Simulation summary

At the HSE06 hybrid DFT level, tetragonal Hg$_{4}$GeSTe$_{4}$ (I4mm, tetragonal) shows a density of states within about 0.2 eV of the Fermi level of 0.300 states/eV per atom.
According to DFT (PBEsol), arsenopyrite-type IrN$_{2}$ (uniaxial strain ∥ [010]: +1%) has a hole mass (harmonic mean over directions) of 0.395 m_e, an energy relative to the unstrained cell of 2.268 meV/atom and a uniaxial stress, positive in tension of 8.181 GPa.
According to DFT-LDA, trigonal Hf$_{2}$Zr$_{2}$NbS$_{10}$ (hafnium zirconium niobium sulfide) (P3m1, trigonal) has a density of states within about 0.4 eV of the Fermi level of 0.213 states/eV per atom.
At the HSE06 hybrid DFT level, hexagonal SrNiPdSi (strontium nickel palladium silicide) (P6$_{3}$mc, hexagonal) (remark: doubtful: it includes the strain energy of another functional's geometry) shows an energy relative to the R3m structure of -1.99 meV/atom.
At the r2SCAN meta-GGA level, Ca2AuN (Cmcm) shows a lattice constant a of 3.539 Å, a lattice constant b of 18.16 Å, a lattice constant c of 4.924 Å, a density of 6.113 g/cm³ and a mean distance to the nearest neighbour of 2.521 Å. In the lab, Ca2AuN (Cmcm) shows a = 3.581, b = 18.064, c = 4.919 Å (diffraction, on the paper's own axes).
At the DFT (PBEsol) level, tetragonal MgFeCu$_{2}$N (magnesium iron copper nitride) (P4/mmm, tetragonal) shows a formation energy of 0.1 eV per atom.
According to rVV10, monoclinic NaNCO (Cm, monoclinic) (fixed AgNCO cell) has a mean electron effective mass of 0.67 electron masses.
According to SevenNet-0 (machine-learned potential), tetragonal Mo-Ru-Co compound MoRuCo$_{2}$ (I4/mmm, tetragonal) (remark: doubtful: it relaxed to a cell whose proportions differ from the given one's by over 8%) has a bulk modulus of 277 GPa.
At the PET-MAD-S 1.6 (machine-learned potential) level, monoclinic Sn$_{3}$Ge$_{5}$Si$_{6}$ (Cm, monoclinic) shows a bulk modulus of 66 GPa.
According to r2SCAN meta-GGA, rhombohedral AgHoO$_{2}$ (silver holmium oxide) (R-3m, rhombohedral) (remark: not the ground state) has a net magnetic moment of 1.0 μB per atom.
At the r2SCAN meta-GGA level, Mg4Zn3O7 (R3m) (-3% biaxial strain in the (11-20) plane) shows a hole mass (harmonic mean over directions) of 1.263 m_e, an energy relative to the unstrained cell of 21.29 meV/atom and a mean in-plane stress, positive in tension of -12.31 GPa.
At the TASK level, orthorhombic La$_{4}$BiAs$_{2}$Te (Cmmm, orthorhombic) shows a density of states within about 0.4 eV of the Fermi level of 0.283 states/eV per atom.